Calculated properties

According to DFT-PBEsol, neutral Va_Ti in ordered TiIn0.5Ga0.5 (No. 123) (32 atoms per supercell, pure elements as reference) has an E_form of 1.65 eV. According to DFT-PBEsol, Pd_Rh in Sr3ScRhO6 (No. 167) (1 of 4 replaced) has a computed energy gap between occupied and unoccupied states of 0.000 eV. At the MS-B86bl level, the V4MoIr5(110) surface (No. 123) (slab thickness = 7.7 Å) (remark: doubtful: it includes the strain energy of another functional's geometry) shows a surface energy per unit area of 3.35 J/m2. According to PBEsol+SOC, the (100) surface of USbS (P4/nmm) (4.0 Å film) has a surface energy per unit area of 0.84 J/m2. At the r²SCAN+D4 level, the Zn3SeTe2(010) surface (No. 9) (slab thickness = 18.8 Å) shows an EA of 3.51 eV. According to DFT-PBEsol, a (10-10) thin film of Ti2Sn (approximately 8 Å thick) has a unit-cell edge length a of 4.692 Å, a b lattice parameter of 5.564 Å, an average nearest-neighbor distance of 2.699 Å and a thickness t measured between outermost atomic centres of 7.119 Å. According to rVV10, Ti2Mo3S10 (No. 8) (remark: without LO-TO splitting) has a highest Γ-point phonon frequency of 402 1/cm. At the vdW-DF3-opt2 level, Sr_Ca in ordered Ba0.5Ca0.5AgZn (No. 12) (1 of 4 replaced) shows a density of electronic states g(E) within roughly 0.4 eV on either side of the Fermi level of 0.673 states/eV per atom. According to DFT-PBEsol, CrCoNiPt (No. 47) (remark: doubtful) has a computed bandgap of 0.00 eV. At the DFT-PBEsol level, IrCo2Al (P4/mmm) shows a lowest zone-centre optic mode frequency (negative when imaginary) of 155.0 1/cm. At the HISS level, a two-dimensional structure of PdSnSe4 (No. 12) (2-layer) shows an EA of 5.00 eV. At the SOGGA level, Cu2CdSiSe3Te (No. 8) shows a volume of 23.0 Å^3/atom. At the DFT-r2SCAN level, ZrPd3Hg4 (No. 139) shows an E_f of -0.07 eV atom⁻¹. At the HSE12s level, the Zr2CoS4(010) surface (No. 8) (slab thickness = 5.4 Å) (remark: doubtful: this k-mesh is coarse for a metal) shows an EA of 4.21 eV. According to r²SCAN+rVV10, the BaPdAlSi2(100) surface (No. 119) (slab thickness = 6.4 Å) (remark: doubtful: it includes the strain energy of another functional's geometry) has a surface energy per unit area of 1.12 J/m2. According to PBEsol+U, the CuZrF6(001) surface (No. 12) (slab thickness = 12.4 Å) has an EA of 6.65 eV. According to optB88-vdW, Nb substituting for Hf in Ba2LaHfO6 (C2/m) (1 in 4) has a density of electronic states g(E) within roughly 0.4 eV on either side of the Fermi level of 0.854 states/eV per atom. At the AM05 level, neutral Va_Zn (site 1 of 2) in a sheet of Zn2In2S5 (36 atoms per supercell, pure elements as reference) (remark: doubtful: it includes the strain energy of another functional's geometry) shows an E_form of 1.91 eV. According to DFT-PBEsol, neutral Va_Ag in Ca4AuAgN2 (No. 6) (32 atoms per supercell, pure elements as reference) (remark: doubtful) has an E_form of 0.25 eV. In the lab, ZrTiO4 (alloy, Pbcn) shows a band gap of 3.65 eV (diffuse reflectance at room temperature). At the HSEsol level, ZrTiO4 (P2/c) shows a computed widest gap in the density of states around EF of 4.669 eV and a computed energy gap between occupied and unoccupied states of 4.669 eV. According to MACE-MPA-0 (machine-learned potential), a neutral C vacancy in HfWRuC (P-6m2) (32-atom cell, from the pure elements) has an E_form of 1.65 eV. According to DFT-r2SCAN, the Co2PdNi2(10-11) surface (No. 166) (slab thickness = 6.6 Å) has an average nearest-neighbor distance of 2.413 Å, a film thickness t from the outermost nuclear positions of 5.677 Å and a minimum interatomic distance of 2.362 Å. At the DFT-r2SCAN level, the Sc3CoAg2(010) surface (No. 65) (slab thickness = 20.5 Å) shows a surface energy per unit area of 1.38 J/m2. According to DFT-PBEsol, Hf5Ru4Co (No. 123) has a lowest zone-centre optic mode frequency (negative when imaginary) of 44.96 1/cm. At the DFT-HSE06 level, Te_Ge (site 2 of 2) in ST12 Ge (dopant: Te, 4.17%) shows a computed energy gap between occupied and unoccupied states of 0.000 eV. At the DFT-r2SCAN level, ScCo2ZnGe2 (No. 164) shows a unit-cell edge length a of 3.971 Å and a unit-cell parameter c of 6.278 Å. At the MS-B86bl level, Co2ZrSi2 (No. 139) shows a density of electronic states g(E) within roughly 0.4 eV on either side of the Fermi level of 0.476 states/eV per atom. At the SevenNet-l3i5 (machine-learned potential) level, Pt_Bi (next to 3 S) in Bi3Te2S (No. 164) (1 of 18 replaced) (remark: doubtful: it includes the strain energy of another functional's geometry) shows a substitution energy of 0.80 eV. According to HISS, Mn_Ru in WRu12 (No. 204) (1 of 24 replaced) has a density of electronic states g(E) within roughly 0.4 eV on either side of the Fermi level of 0.629 states/eV per atom, a spin polarization near EF of 6.03 %, a total magnetization of the cell of 0.885 μ_B and a maximum site-projected spin moment of 4.192 μ_B. According to DFT (LDA), neutral In_i in InBi4Se7 (No. 164) (36 atoms per supercell) has a density of electronic states g(E) within roughly 0.4 eV on either side of the Fermi level of 0.265 states/eV per atom. According to DFT-HSE06, the CaNiGa2(110) surface (No. 63) (slab thickness = 11.2 Å) (remark: doubtful: it includes the strain energy of another functional's geometry) has a surface energy per unit area of 1.22 J/m2. According to r²SCAN+SOC, HfZr7C4N (No. 160) (remark: doubtful: it includes the strain energy of another functional's geometry) has a ΔH_mix relative to Hf8C4N (R-3m) and Zr8C4N (R-3m) of -0.779 meV/atom.